At the MACE-MPA-0 (machine-learned potential) level, Co2 Er1 Zr1 (Fm-3m) ((110) plane strained biaxially by +1.5%) shows a volume per atom of 17 Å3/atom.
At the MACE-MPA-0 (machine-learned potential) level, CuZr (Pm-3m) (+3% uniaxial strain along [111]) shows a volume per atom of 18 Å3/atom.
At the r2SCAN level, ordered Sn0.8Ge0.2Te (I4) ((001) plane strained biaxially by +2%) shows a volume per atom of 33 Å3/atom.
At the PBEsol level, Au4 In3 Sb1 (Cmmm) (remark: doubtful: it relaxed to a cell whose proportions differ from the given one's by over 8%) shows a volume per atom of 22 Å3/atom.
According to LDA, ZrTiO4 (R-3m) has a volume per atom of 10 Å3/atom.
At the MACE-MPA-0 (machine-learned potential) level, Ca1 Co2 Si1 Y1 (Imm2) (remark: doubtful: it relaxed to a cell whose proportions differ from the given one's by over 8%) shows a volume per atom of 18 Å3/atom.
Experimentally, unstrained C20H16Br2 (P-1) has a volume of 10.60 Å³/atom (133 K, diffraction). According to rVV10, C20H16Br2 (P-1) ((001) plane strained biaxially by +1.5%) has a volume per atom of 10 Å3/atom.
At the HSE06 level, Cu4PdSn (C2) shows a volume per atom of 14 Å3/atom.
According to r2SCAN, Co4 Ga1 Mn3 (P4/mmm) has a volume per atom of 12 Å3/atom.
At the r2SCAN level, Au1 Pb3 Rh4 (P4/mmm) shows a volume per atom of 18 Å3/atom.
At the PBEsol level, Zn2Pb2SSe2Te (Amm2) shows a volume per atom of 29 Å3/atom.
At the HSE06 level, Pb6 S2 Se1 Te3 (Pmmm) ((001) plane strained biaxially by +0.75%) shows a volume per atom of 32 Å3/atom.
According to PBEsol, Bi2 O7 Zn2 (C2/m) has a volume per atom of 15 Å3/atom.
At the r2SCAN+D4 level, Cs2 F4 Sr1 (I4/mmm) shows a volume per atom of 24 Å3/atom.
At the r2SCAN level, magnesium acetylide (MgC2) (P4_2/mnm) ((001) plane strained biaxially by -0.8%) shows a volume per atom of 13 Å3/atom.
At the r2SCAN level, Ba2 O9 Sr1 Ti1 Zr2 (P-3m1) shows a volume per atom of 14 Å3/atom.
At the vdW-DF3-opt1 level, Hf4Ru5Ga (P4/mmm) shows a volume per atom of 16 Å3/atom.
At the MACE-MPA-0 (machine-learned potential) level, Ir3 Pd3 Sc1 Y5 (Imm2) shows a volume per atom of 20 Å3/atom.
At the PBEsol level, Ga4 Hg1 In1 Se8 (P-42m) shows a volume per atom of 26 Å3/atom.
According to HSE12s, Al9 Mo4 Ni1 Ru2 (P4mm) has a volume per atom of 14 Å3/atom.
According to HSE06, SrCaP4 (C2) has a volume per atom of 23 Å3/atom.
At the MACE-MPA-0 (machine-learned potential) level, Cu1 Rh1 (I4_1/amd) shows a volume per atom of 13 Å3/atom.
According to PBEsol, Ba1 Mn2 Sn2 (I4/mmm) has a volume per atom of 24 Å3/atom.
According to HSE06, Au1 Ba1 Ge1 Zn2 (I4mm) has a volume per atom of 22 Å3/atom.
According to PET-OMat-S (machine-learned potential), Mo1 Si1 Zr1 (Pnma) ((100) plane strained biaxially by +2%) has a volume per atom of 17 Å3/atom.
At the PBEsol level, ordered Sr0.5Ca0.5Ti2O5 (P1) shows a volume per atom of 13 Å3/atom.
At the mBEEF level, Ni1 Sb2 W1 (P6_3/mmc) shows a volume per atom of 18 Å3/atom.
Experiment gives NbSe2 (P-6m2) a volume of 22.24 Å³/atom (diffraction). At the GFN1-xTB (tight binding) level, 1T-niobium diselenide (P-3m1) shows a volume per atom of 17 Å3/atom.
At the HSE06 level, ordered Sr0.5Ca0.5RuO3 (C2/m) shows a volume per atom of 11 Å3/atom.
According to rVV10, C20H18F2N2O4 (P-1) (pressurized to 1 GPa) has a volume per atom of 8 Å3/atom.
Experimentally, C4H8N2O4 (C2/m) at ambient pressure has a volume of 9.35 Å³/atom (diffraction). At the LDA level, C4H8N2O4 (C2/m) (pressurized to 6 GPa) shows a volume per atom of 7 Å3/atom.
At the PBEsol level, Ba1 Pb1 Se6 Ta2 (P4/mmm) shows a volume per atom of 25 Å3/atom.